First-principles data

Compound  Space group  Case  Theory  Remark  Result  measured
GaInNSb (11-20)  R3m, rhombohedral  5.8 Å film  GGA-PBE  doubtful  work function 4.48 eV  -
Al2GaBP4  Pm, monoclinic  Te_P center (site 6 of 8), 1 in 16  GGA-PBE  -  lattice constant a 7.555 Å; lattice constant b 3.767 Å; lattice constant c 10.55 Å; mean distance from the doped site to its nearest neighbour 2.311 Å; change in volume per atom 2.183 %  -
Bi4TeSe2  C2/m, monoclinic  -  PBE+D3(BJ)  -  lattice constant a 7.514 Å; lattice constant b 4.340 Å; lattice constant c 13.60 Å; density 8.550 g/cm³; mean distance to the nearest neighbour 2.993 Å; mean distance from Te to its 3 nearest neighbours 3.228 Å  -
ordered Ge0.25Si0.75O2  P-4, tetragonal  -  GGA-PBEsol  -  lattice constant a 4.971 Å; lattice constant c 7.433 Å  -
BiSb3SeTe5  R3m  P substituting for Se, 1 in 4  PBE+D3(BJ)  -  calculated gap between filled and empty levels 0.000 eV  -
Sc2SeTeS  -  nanosheet  LAK  -  calculated band gap 1.03 eV  -
3R-InAgO2 (11-20)  -  6.6 Å film  HSEsol  -  calculated band gap 1.75 eV  bulk InAgO2 (α, delafossite, R-3m): band gap 1.9 eV
ordered In0.5Al0.5Sb (11-20)  R3m, rhombohedral  4.4 Å film  LDA  -  surface energy 0.51 J/m2  -
zincblende CdSe (1 1 0)  F-43m, cubic  4.4 Å film  HSEsol  -  electron affinity 3.66 eV  CdSe (hexagonal, P63mc): electron affinity 4.95 eV
WS2  P6_3/mmc, hexagonal  nanosheet, 1 layer  HSE06@PBE  -  ionization energy 5.87 eV  WS2 (R3m): ionisation energy 5.74 eV (film, 1 layer)
SnGe2  P3m1  Mn substituting for Sn (site 2 of 2), 1 in 8  SevenNet-l3i5 (machine-learned potential)  -  substitution energy 1.09 eV  -
MgCdSnSiO6  R3  neutral Cd-on-Sn antisite, 70-atom cell  LDA  -  net spin moment of the cell 1.999 μB; largest spin moment on one atom 0.213 μB  -
Ga2AlN3  R3  -  LDA  -  calculated widest gap near the Fermi level 2.516 eV; calculated gap between filled and empty levels 2.516 eV  Ga2AlN3 (alloy, P63mc): band gap 4.09 eV (film, photoluminescence peak)
Ni4As3Se5  R3  Al substituting for Ni (next to 3 As and 3 Se), 1 in 8  PET-OMat-S (machine-learned potential)  -  substitution energy 0.00 eV  -
Si  -  neutral H_i center, 32-atom cell  GGA-PBEsol  -  largest shift of a host atom 0.437 Å  -
MoPt  -  (100) film, about 11 Å thick ({0001} on the underlying hexagonal axes)  BLYP  -  density of states within about 0.2 eV of the Fermi level 1.006 states/eV per atom  -